DFT results

Tl4BaI6 in P4/mnc by r²SCAN+rVV10 -> K0 15 GPa
tetragonal silver iodide by r²SCAN+rVV10 -> V/N 31 Å3/atom [expt.: AgI (P6mm): volume 34.45 Å³/atom (diffraction)]